Calculations on thorium nitride chloride (ThNCl) (P4/nmm, No. 129) (temperature: 300) with Boltzmann equation in PET-MAD, on a structure that the potential relaxed and DFT didn't yield a mean lattice thermal conductivity at 300 K by the Boltzmann equation in a learned potential of 9.32 W/(m K), a lattice thermal conductivity in its best direction at 300 K by the Boltzmann equation in a learned potential of 12.97 W/(m K), a lattice thermal conductivity in its worst direction at 300 K by the Boltzmann equation in a learned potential of 2.00 W/(m K), a ratio of the best direction's lattice thermal conductivity to the worst's at 300 K by the Boltzmann equation in a learned potential of 6.48, a mean lattice thermal conductivity with one isotope of each element at 300 K by the Boltzmann equation in a learned potential of 9.41 W/(m K) and a mean width of the phonons, as a share of their frequency, at 300 K by the Boltzmann equation in a learned potential of 1.3 %.
With Boltzmann equation in PET-MAD, on a structure that the potential relaxed and DFT didn't, we obtain for BeGeO4Pb (Pnma, No. 62) (temperature: 300) a mean lattice thermal conductivity at 300 K by the Boltzmann equation in a learned potential of 3.97 W/(m K), a lattice thermal conductivity in its best direction at 300 K by the Boltzmann equation in a learned potential of 4.69 W/(m K), a lattice thermal conductivity in its worst direction at 300 K by the Boltzmann equation in a learned potential of 3.14 W/(m K), a ratio of the best direction's lattice thermal conductivity to the worst's at 300 K by the Boltzmann equation in a learned potential of 1.49, a mean lattice thermal conductivity with one isotope of each element at 300 K by the Boltzmann equation in a learned potential of 4.01 W/(m K) and a mean width of the phonons, as a share of their frequency, at 300 K by the Boltzmann equation in a learned potential of 1.7 %.
Calculations on lanthanum oxysulfate (La2O2(SO4)) (C2/c, No. 15) (temperature: 300) with Boltzmann equation in PET-MAD, on a structure that the potential relaxed and DFT didn't yield a mean lattice thermal conductivity at 300 K by the Boltzmann equation in a learned potential of 2.73 W/(m K), a lattice thermal conductivity in its best direction at 300 K by the Boltzmann equation in a learned potential of 3.25 W/(m K), a lattice thermal conductivity in its worst direction at 300 K by the Boltzmann equation in a learned potential of 1.71 W/(m K), a ratio of the best direction's lattice thermal conductivity to the worst's at 300 K by the Boltzmann equation in a learned potential of 1.90, a mean lattice thermal conductivity with one isotope of each element at 300 K by the Boltzmann equation in a learned potential of 2.75 W/(m K) and a mean width of the phonons, as a share of their frequency, at 300 K by the Boltzmann equation in a learned potential of 3.3 %.
With Boltzmann equation in PET-MAD, on a structure that the potential relaxed and DFT didn't, we obtain for Ba3GeO (Pnma, No. 62) (temperature: 300) a mean lattice thermal conductivity at 300 K by the Boltzmann equation in a learned potential of 1.14 W/(m K), a lattice thermal conductivity in its best direction at 300 K by the Boltzmann equation in a learned potential of 1.25 W/(m K), a lattice thermal conductivity in its worst direction at 300 K by the Boltzmann equation in a learned potential of 1.04 W/(m K), a ratio of the best direction's lattice thermal conductivity to the worst's at 300 K by the Boltzmann equation in a learned potential of 1.21, a mean lattice thermal conductivity with one isotope of each element at 300 K by the Boltzmann equation in a learned potential of 1.14 W/(m K) and a mean width of the phonons, as a share of their frequency, at 300 K by the Boltzmann equation in a learned potential of 5.5 %. Measurements on Ba3GeO (Pnma) find a thermal conductivity of 0.77 W/(m K) (polycrystal, 80.4% dense, 300 K, less the electrons' part, laser flash).
With Boltzmann equation in PET-MAD, on a structure that the potential relaxed and DFT didn't, we obtain for Cd2HgI2Te2 (I212121, No. 24) (temperature: 300) a mean lattice thermal conductivity at 300 K by the Boltzmann equation in a learned potential of 0.31 W/(m K), a lattice thermal conductivity in its best direction at 300 K by the Boltzmann equation in a learned potential of 0.35 W/(m K), a lattice thermal conductivity in its worst direction at 300 K by the Boltzmann equation in a learned potential of 0.29 W/(m K), a ratio of the best direction's lattice thermal conductivity to the worst's at 300 K by the Boltzmann equation in a learned potential of 1.19, a mean lattice thermal conductivity with one isotope of each element at 300 K by the Boltzmann equation in a learned potential of 0.31 W/(m K) and a mean width of the phonons, as a share of their frequency, at 300 K by the Boltzmann equation in a learned potential of 5.6 %.
With Boltzmann equation in PET-MAD, on a structure that the potential relaxed and DFT didn't, we obtain for AgCu3S4Ti (P-43m, No. 215) (temperature: 300) a mean lattice thermal conductivity at 300 K by the Boltzmann equation in a learned potential of 0.89 W/(m K), a lattice thermal conductivity in its best direction at 300 K by the Boltzmann equation in a learned potential of 0.89 W/(m K), a lattice thermal conductivity in its worst direction at 300 K by the Boltzmann equation in a learned potential of 0.89 W/(m K), a ratio of the best direction's lattice thermal conductivity to the worst's at 300 K by the Boltzmann equation in a learned potential of 1.00, a mean lattice thermal conductivity with one isotope of each element at 300 K by the Boltzmann equation in a learned potential of 0.89 W/(m K) and a mean width of the phonons, as a share of their frequency, at 300 K by the Boltzmann equation in a learned potential of 4.8 %.
Calculations on CaNaP (F-43m, No. 216) (temperature: 300) with Boltzmann equation in PET-OMAD (on a structure that the potential relaxed and DFT didn't) yield a mean lattice thermal conductivity at 300 K by the Boltzmann equation in a learned potential of 7.00 W/(m K), a lattice thermal conductivity in its best direction at 300 K by the Boltzmann equation in a learned potential of 7.00 W/(m K), a lattice thermal conductivity in its worst direction at 300 K by the Boltzmann equation in a learned potential of 7.00 W/(m K), a ratio of the best direction's lattice thermal conductivity to the worst's at 300 K by the Boltzmann equation in a learned potential of 1.00, a mean lattice thermal conductivity with one isotope of each element at 300 K by the Boltzmann equation in a learned potential of 7.10 W/(m K) and a mean width of the phonons, as a share of their frequency, at 300 K by the Boltzmann equation in a learned potential of 2.7 %.
Calculations on Bi2Cl2MgS3 (C2/m, No. 12) (temperature: 300) with Boltzmann equation in PET-MAD, on a structure that the potential relaxed and DFT didn't yield a mean lattice thermal conductivity at 300 K by the Boltzmann equation in a learned potential of 1.50 W/(m K), a lattice thermal conductivity in its best direction at 300 K by the Boltzmann equation in a learned potential of 2.49 W/(m K), a lattice thermal conductivity in its worst direction at 300 K by the Boltzmann equation in a learned potential of 0.74 W/(m K), a ratio of the best direction's lattice thermal conductivity to the worst's at 300 K by the Boltzmann equation in a learned potential of 3.37, a mean lattice thermal conductivity with one isotope of each element at 300 K by the Boltzmann equation in a learned potential of 1.51 W/(m K) and a mean width of the phonons, as a share of their frequency, at 300 K by the Boltzmann equation in a learned potential of 6.7 %.
Calculations on LiN2YZn (P3m1, No. 156) (temperature: 300) with Boltzmann equation in PET-MAD, on a structure that the potential relaxed and DFT didn't yield a mean lattice thermal conductivity at 300 K by the Boltzmann equation in a learned potential of 11.32 W/(m K), a lattice thermal conductivity in its best direction at 300 K by the Boltzmann equation in a learned potential of 11.49 W/(m K), a lattice thermal conductivity in its worst direction at 300 K by the Boltzmann equation in a learned potential of 10.97 W/(m K), a ratio of the best direction's lattice thermal conductivity to the worst's at 300 K by the Boltzmann equation in a learned potential of 1.05, a mean lattice thermal conductivity with one isotope of each element at 300 K by the Boltzmann equation in a learned potential of 11.74 W/(m K) and a mean width of the phonons, as a share of their frequency, at 300 K by the Boltzmann equation in a learned potential of 1.9 %.
Calculations on Ga2Te5Zn2 (Imm2, No. 44) (temperature: 300, grain: 50) with Boltzmann equation in PET-MAD (on a structure that the potential relaxed and DFT didn't) yield a mean lattice thermal conductivity at 300 K by the Boltzmann equation in a learned potential of 5.10 W/(m K), a lattice thermal conductivity in its best direction at 300 K by the Boltzmann equation in a learned potential of 7.10 W/(m K), a lattice thermal conductivity in its worst direction at 300 K by the Boltzmann equation in a learned potential of 3.80 W/(m K), a ratio of the best direction's lattice thermal conductivity to the worst's at 300 K by the Boltzmann equation in a learned potential of 1.88, a mean lattice thermal conductivity with one isotope of each element at 300 K by the Boltzmann equation in a learned potential of 5.30 W/(m K) and a mean width of the phonons, as a share of their frequency, at 300 K by the Boltzmann equation in a learned potential of 0.9 %.
Calculations on CuO2Rh (R-3m, No. 166) (temperature: 300) with Boltzmann equation in PET-MAD (on a structure that the potential relaxed and DFT didn't) yield a mean lattice thermal conductivity at 300 K by the Boltzmann equation in a learned potential of 54.00 W/(m K), a lattice thermal conductivity in its best direction at 300 K by the Boltzmann equation in a learned potential of 54.80 W/(m K), a lattice thermal conductivity in its worst direction at 300 K by the Boltzmann equation in a learned potential of 53.6 W/(m K), a ratio of the best direction's lattice thermal conductivity to the worst's at 300 K by the Boltzmann equation in a learned potential of 1.02, a mean lattice thermal conductivity with one isotope of each element at 300 K by the Boltzmann equation in a learned potential of 55.60 W/(m K) and a mean width of the phonons, as a share of their frequency, at 300 K by the Boltzmann equation in a learned potential of 3.2 %.
With Boltzmann equation in PET-MAD, on a structure that the potential relaxed and DFT didn't, we obtain for CaGa2As2 (R-3m) (temperature: 300, grain: 50) a mean lattice thermal conductivity at 300 K by the Boltzmann equation in a learned potential of 7.29 W/(m K), a lattice thermal conductivity in its best direction at 300 K by the Boltzmann equation in a learned potential of 7.59 W/(m K), a lattice thermal conductivity in its worst direction at 300 K by the Boltzmann equation in a learned potential of 6.69 W/(m K), a ratio of the best direction's lattice thermal conductivity to the worst's at 300 K by the Boltzmann equation in a learned potential of 1.13, a mean lattice thermal conductivity with one isotope of each element at 300 K by the Boltzmann equation in a learned potential of 7.36 W/(m K) and a mean width of the phonons, as a share of their frequency, at 300 K by the Boltzmann equation in a learned potential of 1.1 %.
Calculations on GaK3P2 (Ibam, No. 72) (temperature: 300) with Boltzmann equation in PET-OMAD (on a structure that the potential relaxed and DFT didn't) yield a mean lattice thermal conductivity at 300 K by the Boltzmann equation in a learned potential of 0.90 W/(m K), a lattice thermal conductivity in its best direction at 300 K by the Boltzmann equation in a learned potential of 1.20 W/(m K), a lattice thermal conductivity in its worst direction at 300 K by the Boltzmann equation in a learned potential of 0.70 W/(m K), a ratio of the best direction's lattice thermal conductivity to the worst's at 300 K by the Boltzmann equation in a learned potential of 1.64, a mean lattice thermal conductivity with one isotope of each element at 300 K by the Boltzmann equation in a learned potential of 0.90 W/(m K) and a mean width of the phonons, as a share of their frequency, at 300 K by the Boltzmann equation in a learned potential of 4.4 %.
With Boltzmann equation in PET-MAD, on a structure that the potential relaxed and DFT didn't, we obtain for CsScTe3 (P21/c) (temperature: 300) a mean lattice thermal conductivity at 300 K by the Boltzmann equation in a learned potential of 0.60 W/(m K), a lattice thermal conductivity in its best direction at 300 K by the Boltzmann equation in a learned potential of 1.21 W/(m K), a lattice thermal conductivity in its worst direction at 300 K by the Boltzmann equation in a learned potential of 0.22 W/(m K), a ratio of the best direction's lattice thermal conductivity to the worst's at 300 K by the Boltzmann equation in a learned potential of 5.58, a mean lattice thermal conductivity with one isotope of each element at 300 K by the Boltzmann equation in a learned potential of 0.60 W/(m K) and a mean width of the phonons, as a share of their frequency, at 300 K by the Boltzmann equation in a learned potential of 3.6 %.
With Boltzmann equation in PET-MAD, on a structure that the potential relaxed and DFT didn't, we obtain for AlK2NaP2 (Ibam, No. 72) (temperature: 300) a mean lattice thermal conductivity at 300 K by the Boltzmann equation in a learned potential of 2.73 W/(m K), a lattice thermal conductivity in its best direction at 300 K by the Boltzmann equation in a learned potential of 3.91 W/(m K), a lattice thermal conductivity in its worst direction at 300 K by the Boltzmann equation in a learned potential of 1.60 W/(m K), a ratio of the best direction's lattice thermal conductivity to the worst's at 300 K by the Boltzmann equation in a learned potential of 2.44, a mean lattice thermal conductivity with one isotope of each element at 300 K by the Boltzmann equation in a learned potential of 2.74 W/(m K) and a mean width of the phonons, as a share of their frequency, at 300 K by the Boltzmann equation in a learned potential of 1.9 %.
With Boltzmann equation in PET-MAD, on a structure that the potential relaxed and DFT didn't, we obtain for LaAlF6 (R-3) (temperature: 300) a mean lattice thermal conductivity at 300 K by the Boltzmann equation in a learned potential of 3.16 W/(m K), a lattice thermal conductivity in its best direction at 300 K by the Boltzmann equation in a learned potential of 3.80 W/(m K), a lattice thermal conductivity in its worst direction at 300 K by the Boltzmann equation in a learned potential of 2.83 W/(m K), a ratio of the best direction's lattice thermal conductivity to the worst's at 300 K by the Boltzmann equation in a learned potential of 1.34, a mean lattice thermal conductivity with one isotope of each element at 300 K by the Boltzmann equation in a learned potential of 3.16 W/(m K) and a mean width of the phonons, as a share of their frequency, at 300 K by the Boltzmann equation in a learned potential of 3.1 %.